First-principles data

Calculations on TaFe2 (Fd-3m) with MACE-MPA-0 (machine-learned potential) yield a bulk modulus of 198 GPa.

Calculations on Mo7Ag (C2/m) with PET-OMat-S (machine-learned potential) yield a bulk modulus of 225 GPa.

With SevenNet-0 (machine-learned potential), we obtain for Sr3HfSn2O9 (P4/mmm) a bulk modulus of 147 GPa.

In experiments on CuGaO2 (delafossite, R-3m), the bulk modulus is 202 GPa (powder). With DFT (PBEsol), we obtain for CuGaO2 (copper(I) gallium oxide) (Pna21) a bulk modulus of 99 GPa.

Calculations on RuNiSi4 (P4/mmm) with PET-OMat-S (machine-learned potential) yield a bulk modulus of 152 GPa.

As measured, SiC (β (3C), F-43m) has a bulk modulus of 225 GPa (298 K, from elastic constants). Calculations on rock-salt carborundum with DFT (PBE) yield a bulk modulus of 247 GPa.

When YAl2 (Fd-3m) is measured, the bulk modulus is 80 GPa. With DFT (PBE), we obtain for YAl2 (Fd-3m) a bulk modulus of 80 GPa.

With PET-OMat-S (machine-learned potential), we obtain for Al2AsSb (Cm) a bulk modulus of 56 GPa.

With DFT (PBEsol), we obtain for MgCdO2 (P3m1) a bulk modulus of 107 GPa.

In experiments on Y2O3 (Ia-3), the bulk modulus is 145 GPa. Calculations on Y2O3 (yttrium sesquioxide) (Pbcn) with MACE-MPA-0 (machine-learned potential) yield a bulk modulus of 143 GPa.

Experiment gives ScN (Fm-3m) a bulk modulus of 221 GPa (powder, synchrotron XRD in a diamond anvil cell to 53.9 GPa). With DFT (PBEsol), we obtain for ScN (F-43m) (on the lattice of InN) a bulk modulus of 106 GPa.

With DFT (PBEsol), we obtain for Ta2O4S (C2/m) a bulk modulus of 129 GPa.

Calculations on HfTaC2 (P4/mmm) with DFT (PBEsol) yield a bulk modulus of 301 GPa.

With SevenNet-l3i5 (machine-learned potential), we obtain for MnCoPd3Pt3 (P-4m2) a bulk modulus of 192 GPa.

Measurements on SiO2 (P3121) find a bulk modulus of 38 GPa (quartz, 300 K). With DFT (PBE), we obtain for quartz (silicon(IV) oxide) (P3121) a bulk modulus of 31 GPa.

With rigid-ion Morse (force field), we obtain for Ba2SrTi3O9 (P-3m1) a bulk modulus of 164 GPa.

In the lab, unstrained HfN (rock salt, Fm-3m) shows a bulk modulus of 306 GPa (from single-crystal elastic constants). Calculations on HfN (hafnium(III) nitride) (Fm-3m) (on the lattice of TiN) with r2SCAN meta-GGA yield a bulk modulus of 606 GPa.

Calculations on Cs2TiBrI5 (I4mm) with PET-OMAD-S (machine-learned potential) yield a bulk modulus of 12 GPa.

Calculations on Cd4SSeTe2 (R3m) with PET-OMAD-S (machine-learned potential) yield a bulk modulus of 46 GPa.

As measured, InP (cubic, F-43m) has a bulk modulus of 71 GPa. Calculations on InP (P-6m2) with PBE+D3(BJ) yield a bulk modulus of 72 GPa.

Measurements on GaAs (phase not stated) find a bulk modulus of 76.9 GPa (77 K). With PET-MAD-S 1.6 (machine-learned potential), we obtain for GaAs (gallium monoarsenide) (P63/mmc) a bulk modulus of 84 GPa.

Calculations on In2GaP3 (P3m1) with DFT (PBE) yield a bulk modulus of 63 GPa.

Calculations on CoPdSi2 (P4mm) with PET-OMat-S (machine-learned potential) yield a bulk modulus of 171 GPa.

Calculations on RbAgCuBr4 (P42/mmc) with MACE-MPA-0 (machine-learned potential) yield a bulk modulus of 16 GPa.

Calculations on B2 AgCd with PET-OMAD-S (machine-learned potential) yield a bulk modulus of 90 GPa.

Calculations on HfTi3C4 (P-43m) with PET-OMAD-S (machine-learned potential) yield a bulk modulus of 161 GPa.

Calculations on TiNiSi (P-62m) with SevenNet-0 (machine-learned potential) yield a bulk modulus of 171 GPa.

With EAM (force field), we obtain for Fe6CoNi (Amm2) a bulk modulus of 169 GPa.

With MACE-MPA-0 (machine-learned potential), we obtain for CdZn4O5 (R3m) a bulk modulus of 115 GPa.

Measurements on unstrained HfC (rock salt, Fm-3m) find a bulk modulus of 243 GPa (single crystal, from measured single-crystal elastic constants). With DFT (PBEsol), we obtain for HfC (hafnium(IV) carbide) (Fm-3m) (on the lattice of TaC) a bulk modulus of 390 GPa.

In experiments on Au (Fm-3m), the bulk modulus is 165 GPa (typical value). Calculations on Au (gold) with DFT (PBE) yield a bulk modulus of 140 GPa.

As measured, PbSiO3 (P2/c) has a bulk modulus of 52 GPa (synchrotron X-ray diffraction in a diamond anvil cell with helium). Calculations on PbSiO3 (Pm-3m) with r2SCAN meta-GGA yield a bulk modulus of 236 GPa.